Computed values

L12 Pt3In (space group Pm-3m) | optB86b-vdW | formation energy from the elements: -0.36 eV per atom
TaNiSi (space group C2/m) | SevenNet-0 (machine-learned potential) | shear modulus (VRH average): 45.22 GPa | Hill Young's modulus EH: 126.2 GPa | ν_VRH: 0.396 | aggregate compressional wave velocity VP: 4.931 km/s | polycrystalline transverse sound velocity: 2.047 km/s | Debye characteristic temperature from elastic data: 287.9 K
Na2SnZrTe4 (space group #10) | DFT-PBEsol (remark: without LO-TO splitting) | ω_max(Γ): 190 cm^-1
2H-molybdenum ditelluride (space group #194) | DFT-HSE06 | computed Eg: 1.20 eV [experimental value: band gap = 1.0 eV (2H)]
Ba3Sn2O7 (space group Cmmm), +1% biaxial strain in the (001) plane | DFT-PBEsol | lowest q = 0 optical phonon frequency ν_opt (minus sign if imaginary): 26.81 cm^-1 | average high-frequency dielectric constant: 4.528 | isotropically averaged refractive index n(λ → ∞): 2.128
NiAs-type magnesium selenide, biaxially strained by +3% in the (0001) plane | PBEsol on HSE06 bands with spin–orbit coupling | directionally averaged electron mobility at 300 K: 375.3 cm2/V·s | electron mobility at 300 K averaged over directions in the strained plane: 400.2 cm2/V·s | out-of-plane component of the electron mobility μn under in-plane strain (300 K): 325.6 cm2/V·s | Tr(μh)/3 at T = 300 K: 37.74 cm2/V·s | average hole mobility in the strained plane at 300 K: 16.73 cm2/V·s | mobility of holes along the normal to the strained plane at T = 300 K: 79.78 cm2/V·s
Ba2AgAu4Sb3 (space group #115) | DFT-HSE06 | computed Eg: 0.00 eV
CuBiZrS4 (space group #74) | DFT-r2SCAN | cell volume per atom: 22.3 Å³/atom
In7P5Sb2 (space group R3m) | HISS | electron effective mass m*: 0.07 m_e
In (space group I4/mmm), -0.8% uniaxial strain along [110] | DFT-PBEsol | DOS within ~0.2 eV of EF: 0.422 states/eV per atom | Fermi-surface average of vF: 15.82 10⁵ m/s | direction-averaged Drude plasma frequency: 10.54 eV | orientationally averaged ρλ figure of merit: 7.322 10⁻¹⁶ Ω m² | elastic strain energy: 0.268 meV atom⁻¹ | tension-positive uniaxial stress: -0.437 GPa [experimental value: unstrained In (I4/mmm): plasma energy = 10.9 eV (unrestricted Drude plus two-Lorentz fit)]
rhombohedral barium titanium oxide | optB88-vdW | cell volume per atom: 13.3 Å³/atom [experimental value: volume = 12.83 Å³/atom (diffraction)]
AlIn3Se8 (space group #8) | r2SCAN+D3(BJ) | electron effective mass m*: 0.19 m_e
Mg3Au2Ag (space group P4/mmm), on the lattice of Mg3Ir2Ag | BEEF-vdW | DOS within ~0.2 eV of EF: 0.264 states/eV per atom
Hf3Sn (space group #221) | HISS | lowest q = 0 optical phonon frequency ν_opt (minus sign if imaginary): 117.5 cm^-1
RbCrSe2 (space group R3m) | DFT-PBEsol | lowest q = 0 optical phonon frequency ν_opt (minus sign if imaginary): 48.63 cm^-1
Sc2NS (space group #194) | r2SCAN-L (remark: doubtful: it includes the strain energy of another functional's geometry) | formation energy from the elements: -2.06 eV per atom